{"compound": "orthorhombic SnGeSeTe", "space_group": "Pmn21, orthorhombic", "system": "+1.5% [100] uniaxial strain", "method": "GW (G₀W₀@PBE)", "computed electronic band gap [eV]": 0.55}
{"compound": "orthorhombic Ti5V3Si8", "space_group": "Cmmm, orthorhombic", "system": "+3% strain along [001], no Poisson relaxation", "method": "PBEsol", "computed electronic band gap [eV]": 0.00}
{"compound": "monoclinic CsGaTe2", "space_group": "C2/c, monoclinic", "system": "-2% equibiaxial strain in (010)", "method": "PBEsol", "computed electronic band gap [eV]": 1.49}
{"compound": "Na2LiBiO4", "space_group": "P-6m2", "method": "PBE", "computed electronic band gap [eV]": 0.00}
{"compound": "ScTlS2", "space_group": "P63/mmc", "system": "+3.6% shear strain between [0001] and [1-100]", "method": "PBEsol", "computed electronic band gap [eV]": 0.67, "lab value": "unstrained ScTlS2 (P63/mmc): band gap 1.51 eV (optical)"}
{"compound": "GaAlN2O8", "space_group": "C2", "method": "PBE", "computed electronic band gap [eV]": 4.20}
{"compound": "tetragonal NaGdO2", "space_group": "I41/amd, tetragonal", "method": "r2SCAN0", "computed electronic band gap [eV]": 6.10}
{"compound": "orthorhombic Pt3NiSi4", "space_group": "Cmc21, orthorhombic", "system": "-1% equibiaxial strain in (001)", "method": "PBEsol", "computed electronic band gap [eV]": 0.00}
{"compound": "trigonal AgSb2GaSe5", "space_group": "P3m1, trigonal", "method": "PW91", "computed electronic band gap [eV]": 0.00}
{"compound": "trigonal NiZnInSb", "space_group": "P3m1, trigonal", "method": "WC", "computed electronic band gap [eV]": 0.00}
{"compound": "antifluorite sodium oxide", "method": "GW (G₀W₀@LDA)", "computed electronic band gap [eV]": 4.07}
{"compound": "rhombohedral ordered Zr0.5Ti0.5O2", "space_group": "R-3m, rhombohedral", "system": "pressure: 3 GPa", "method": "PBEsol", "computed electronic band gap [eV]": 1.56, "lab value": "Zr0.5Ti0.5O2 (alloy, Pbcn) at ambient pressure: band gap 3.65 eV (diffuse reflectance at room temperature)"}
{"compound": "orthorhombic ordered Sn0.25Ge0.75O2", "space_group": "Cmmm, orthorhombic", "method": "PBEsol+D3", "computed electronic band gap [eV]": 0.77}
{"compound": "Pb2BeS2Se", "space_group": "P3m1", "method": "PBE", "computed electronic band gap [eV]": 0.00}
{"compound": "Mg3Y2Bi4", "space_group": "P-43m", "method": "HSE06@PBE", "computed electronic band gap [eV]": 1.41}
{"compound": "tetragonal BaFCl", "space_group": "P4/nmm, tetragonal", "method": "GW (G₀W₀@PBE)", "computed electronic band gap [eV]": 7.92}
{"compound": "rhombohedral bismuth oxytelluride", "space_group": "R3m, rhombohedral", "method": "LDA", "computed electronic band gap [eV]": 0.17}
{"compound": "Th2N2Se", "space_group": "I4/mmm", "system": "on the lattice of Th2N2Te", "method": "HSE03", "computed electronic band gap [eV]": 2.42}
{"compound": "orthorhombic TiCr2Ge6", "space_group": "C222, orthorhombic", "system": "-1.5% equibiaxial strain in (001)", "method": "PBE", "computed electronic band gap [eV]": 0.00}
{"compound": "cubic zirconium dioxide", "space_group": "Fm-3m, cubic", "system": "pressure: 3 GPa", "method": "PBEsol", "computed electronic band gap [eV]": 3.35, "lab value": "ZrO2 (cubic fluorite, Fm-3m) at ambient pressure: band gap 5.8 eV (indirect)"}
{"compound": "rhombohedral InGa2AlO6", "space_group": "R3, rhombohedral", "system": "-1.2% equibiaxial strain in (0001)", "method": "HSE06@PBE", "computed electronic band gap [eV]": 4.48}
{"compound": "rhombohedral PbBi2TiO6", "space_group": "R3, rhombohedral", "system": "+2% equibiaxial strain in (0001)", "method": "LDA+U", "computed electronic band gap [eV]": 1.64}
{"compound": "LaBiAl2O6", "space_group": "P42/mcm", "system": "-3% biaxial strain in the (001) plane", "method": "HSE06@PBE", "computed electronic band gap [eV]": 3.99}
{"compound": "hexagonal Zn2PH", "space_group": "P-6m2, hexagonal", "system": "pressure: 6 GPa", "method": "r2SCAN", "computed electronic band gap [eV]": 0.00}